## Nb2Te3 [P63/mmc]
rev-vdW-DF2 results
volume: 24.6 Å^3/atom

## OsBeGe [I4mm], (101) surface
r²SCAN results
remark: may be polar
specific surface energy: 2.33 J/m²

## RhRbTe2 [P-3m1]
HSE06 results
calculated Eg: 0.98 eV

## ZnP8Te [P21/m]
r2SCAN+rVV10 results
density: 3.31 g/cm^3
energy relative to competing phases: 45 meV atom⁻¹
cohesive energy (E_coh): 3.32 eV/atom

## orthorhombic Y7O6F9
r²SCAN results
total magnetic moment per atom: 0.00 μB/atom

## BeLi3Na3O4 [P63mc]
r²SCAN results
density: 2.58 g/cm^3
cohesive energy (E_coh): 3.95 eV/atom

## Sn2InCa(110) [P4/mmm]
r²SCAN results
specific surface energy: 0.53 J/m²

## BiPtRh3Y4Te3 [R3m]
HSE06 results
calculated Eg: 0.43 eV

## Hf2MgN3 [P63/mmc]
r2SCAN, for the best-conducting or the mean polarisation results
remark: above a zero of ε1 at 1.37 eV that is too damped to count
lowest plasmon excitation energy (polarization-averaged or polarized along the best-conducting direction): 15.83 eV

## ilmenite CdTiO3 [R-3]
r2SCANh results
calculated minimum vertical gap between the valence and conduction bands: 4.52 eV
calculated Eg (with SOC): 4.41 eV
density: 5.90 g/cm^3
energy relative to competing phases: -27 meV atom⁻¹
measured: density = 5.8 g/cm³ (ilmenite); CdTiO3 (R-3): band gap = 4.03 eV (film, 174.85 nm, UV-Vis transmission), band gap = 4.0 eV (film, 151.04 nm, UV-Vis transmission)

## AlIn3LiGeSb3 [Cm]
r²SCAN results
enthalpy of formation: -0.26 eV/atom

## Mo3Nb2Ta(01-11) [P-3m1]
r²SCAN results
specific surface energy: 3.08 J/m²

## Mg2InO4H3 [P21/m]
HSEsol results
calculated Eg: 0.00 eV

## W2Sr3O9 [C2/c]
r2SCANh results
calculated minimum vertical gap between the valence and conduction bands: 4.17 eV
calculated Eg (with SOC): 4.10 eV
density: 7.15 g/cm^3
energy relative to competing phases: 17 meV atom⁻¹

## hexagonal gallium monotelluride
HSE06 results
calculated minimum vertical gap between the valence and conduction bands: 1.48 eV
calculated Eg (with SOC): 0.78 eV
measured: GaTe (P63/mmc): smallest direct gap = 1.45 eV (film, optical transmission)

## Mg30CdZnO32 [P4/mmm]
HSE06 results
density: 3.90 g/cm^3
energy relative to competing phases: 17 meV atom⁻¹

## MnNd2BaO5 [I4/mcm]
r2SCAN+U results
remark: 4f moments left out
largest site-resolved magnetic moment: 3.87 μ_B
saturation magnetization: 0.00 T
E(lowest non-FM order) − E(FM): -14 meV per magnetic atom

## Rh5Tb2P2 [P4/mmm]
r2SCAN, from the optical spectrum results
intraband plasma frequency: 3.65 eV

## palladous bromide [Pnnm], temperature: 300
r2SCAN+rVV10 results
highest principal lattice thermal conductivity (LTC) at 300 K from an r2SCAN phonon BTE calculation: 6.85 W/m·K
average LTC at 300 K excluding isotope scattering, from r2SCAN Boltzmann transport calculations: 2.66 W/m·K
τ_4ph⁻¹/τ_tot⁻¹ for heat-carrying modes (r2SCAN-BTE, T = 300 K): 21.5 %
κ-weighted median phonon MFP (r2SCAN, BTE, 300 K): 10.3 nm
lattice thermal conductivity along the a axis at 300 K from the Boltzmann transport equation with r2SCAN: 0.59 W/m·K
phonon thermal conductivity along b at 300 K from r²SCAN Boltzmann transport calculations: 0.47 W/m·K

## Fe2KSbO6(0001) [R-3]
r2SCAN+U results
remark: may be polar
specific surface energy: 0.85 J/m²

## CaAgVO4 [Pnma]
r²SCAN results
density: 4.50 g/cm^3
energy relative to competing phases: -11 meV atom⁻¹
cohesive energy (E_coh): 5.41 eV/atom

## Na4TeBr2 [Cmmm]
r²SCAN results
calculated minimum vertical gap between the valence and conduction bands: 1.54 eV

## ZrMgNa2S4 [P2/m]
r²SCAN results
volume: 20.0 Å^3/atom

## Gd5Y3O12 [I212121]
Boltzmann equation in r2SCAN results
coherence fraction κC/(κP + κC) at 300 K from r2SCAN BTE calculations: 5.79 %
mean relative phonon linewidth at 300 K (BTE, r2SCAN): 1.47 %